Simulation summary

AgGa(SeO4)2 [C2/m, No. 12]
functional: r2SCAN+rVV10
mean atomic volume: 13 A^3/atom

Fe2MnGa(110) surface [I4/mmm, No. 139]
functional: r2SCAN
vacuum work function: 4.0 eV

Fe2VSi [Fm-3m], double counting: fixed, bands: r2scan, kelvin: 600
functional: r2SCAN+DMFT at 600 K with a fixed double counting
relative DMFT spectral weight of the magnetic ions at the poorer gap edge (taken as 0 for no gap or a gap set by a wide band): 0.00 %

Fe2Ir [I4/mmm, No. 139]
functional: r2SCAN
magnetization M: 2.3 Bohr magnetons per atom

corundum-type Tl2O3
functional: r2SCAN
mean atomic volume: 14 A^3/atom
experiment: Tl2O3 (Ia-3): volume 14.65 Å³/atom (diffraction)

CuRu3O12(11-20) surface [R3c, No. 161]
functional: r2SCAN+U
remark: perhaps lowered by a distortion
surface energy σ: 0.1 J/m2

cubic GaP
functional: G0W0 with spin-orbit coupling
calculated band gap: 2.4 eV
experiment: band gap 2.26 eV (approximate)

PbGa2O4 [Ama2, No. 40]
functional: r2SCAN, under hydrostatic pressure
hydrostatic bulk modulus: 66.4 GPa

Ni(NO3)2·2H2O [P21/c]
functional: r2SCAN+U+rVV10
mean atomic volume: 9 A^3/atom

Ca5O4(OH)2 [P-3m1, No. 164]
functional: r2SCAN+rVV10
incompressibility: 72 GPa

MgTiF6 [R-3, No. 148]
functional: r2SCAN
elastic shear modulus: 31 GPa
elastic modulus (E): 58 GPa

Fe6AlGe [R-3m, No. 166], double counting: fixed, bands: pbesol, kelvin: 600
functional: PBEsol+DMFT at 600 K with a fixed double counting, paramagnetic
DMFT spectral gap in the paramagnetic state: 0.0 eV
largest persistent on-site moment along one axis in the paramagnetic DMFT solution: 2.35 μ_B
largest unscreened (instantaneous) local moment along one axis within DMFT: 2.62 μ_B

Sc2Ti3Si4 [Pnma], (120) surface
functional: r2SCAN
surface energy σ: 1.9 J/m2

β-NaFeO2
functional: r2SCAN+U
volumetric mass density: 3.39 g cm⁻³
energy relative to the most stable decomposition products: -52 meV/atom
experiment: density 3.36 g/cm³ (β, orthorhombic, calculated from X-ray cell)

wurtzite InP [P63mc, No. 186]
functional: the relaxation of a second structure type (r2SCAN+rVV10)
E_g(rock salt) − E_g(starting phase) at the DFT level: -1.13 eV
ΔV/V for the transformation to the NaCl-type structure: -19.5 %

K2BH4 [P21/m, No. 11]
functional: r2SCAN
magnetization M: 0.0 Bohr magnetons per atom

Ba2SiTe4 [P21/m, No. 11]
functional: diffusion Monte Carlo on cohesion (with LDA's fixed nodes)
DMC cohesive energy: 3.86 eV per atom

ZnTi6N4 [Cmcm, No. 63]
functional: r2SCAN
E_form: -1.5 eV per atom

Fe13Co3 [P4/mmm]
functional: the RPA on formation and cohesion (on r2SCAN's orbitals)
remark: from ferromagnetic hcp Co
RPA energy of formation ΔE_f: -0.002 eV per atom

Sr3Cr2O7 [I4/mmm, No. 139]
functional: r2SCAN+U
E(lowest non-altermagnetic order) − E(lowest altermagnetic order): -24.3 meV per magnetic atom

Fe4GaAl3 [Pmmm]
functional: r2SCAN+DMFT at 600 K with a fixed double counting, paramagnetic
DMFT spectral gap in the paramagnetic state: 0.0 eV
largest unscreened (instantaneous) local moment along one axis within DMFT: 2.14 μ_B
DMFT local moment m_loc on long timescales: 1.55 μ_B

TlCr3S5(40-1) surface [C2/m, No. 12]
functional: r2SCAN
remark: may be polar
surface energy σ: 0.6 J/m2

beta-BiFeO3 [Pnma]
functional: r2SCAN+U
energy gain ΔE of the lowest spin order identified, collinear or noncollinear, vs. the candidate's own order: 0.0 meV per magnetic atom
energy gain of noncollinear order at fixed geometry: 0.0 meV per magnetic atom
E(lowest collinear) − E(noncollinear): 0.0 meV per magnetic atom
noncoplanar stabilization energy relative to the most stable coplanar or collinear spin configuration: 0.0 meV per magnetic atom
ΔE = E(FM) − E(lowest order, noncollinear included): 197 meV per magnetic atom
magnetisation μ₀M with spins free to rotate: 0.00 T

Ba2Te3 [P-1, No. 2]
functional: r2SCAN+rVV10
magnetization M: 0.0 Bohr magnetons per atom

Cr2Th3N6(100) surface [I4/mmm, No. 139]
functional: r2SCAN
surface energy σ: 1.5 J/m2

scheelite-type ScVO4
functional: r2SCAN
elastic shear modulus: 52 GPa
elastic modulus (E): 142 GPa

β-CuNb2O6
functional: r2SCAN+U
exchange splitting of the conduction band minimum: 0.00 eV

antiperovskite MgCo3C
functional: r2SCAN
remark: not an altermagnet
transport spin polarization for the optimal current direction: 0.00 %
maximal altermagnetic spin-splitting energy: 0.00 eV
average AM spin splitting: 0.000 eV

TmCoCl [P-3m1, No. 164]
functional: r2SCAN+rVV10
remark: 4f levels left out
exfoliation energy: 14.4 meV/Å^2
depth of the highest occupied state below the vacuum level in an isolated layer: 4.264 eV
calculated bulk-to-monolayer band-gap widening: 0.00 eV
ΔE_vac across an isolated layer: 0.00 eV

Sr6Ni [Pnma, No. 62]
functional: PBEsol
mean atomic volume: 45 A^3/atom

3R-AgScO2
functional: the relaxation of a second structure type (r2SCAN)
ΔE_g (DFT) on going to the chalcopyrite phase: -1.19 eV
volumetric change ΔV/V upon conversion to the chalcopyrite-type phase: 11.3 %

Sc4PdZn3(111) surface [P4/mmm, No. 123]
functional: r2SCAN
surface energy σ: 1.5 J/m2